Computed values

| formula | space group | theory | remark | calculated band gap [eV] | measured |
|---|---|---|---|---|---|
| orthorhombic strontium zinc oxide | Pnma, No. 62 | HSE06 | - | 3.85 | SrZnO2 (Pnma): band gap = 3.95 eV (nanostructure, optical absorption edge) |
| tetragonal strontium peroxide | I4/mmm, No. 139 | HSE06 | - | 4.67 | - |
| hexagonal zinc oxide | P6_3mc, No. 186 | r2SCAN | - | 1.15 | ZnO (adamantine, P63mc): band gap = 3.3 eV (300 K) |
| MgCu2-type dysprosium dialuminide | - | r2SCAN | 4f levels left out | 0.00 | - |